DFT results

crystal  space group  system  method  atomic volume [Å^3/atom]  measured
V2W4C3N3  P3m1  -  r2SCAN+rVV10  9.8  -
VRuNiSi3  Pmm2  -  MACE-MPA-0 (machine-learned potential)  14.7  -
Sc-Hf-Cd compound Sc3HfCd4  P4/mmm  -  BLYP  22.8  -
scheelite-type ScVO4  I41/a  -0.8% uniaxial strain along [110]  PBEsol  10.3  unstrained ScVO4 (I41/amd): volume 11.79 Å³/atom (296 K, diffraction)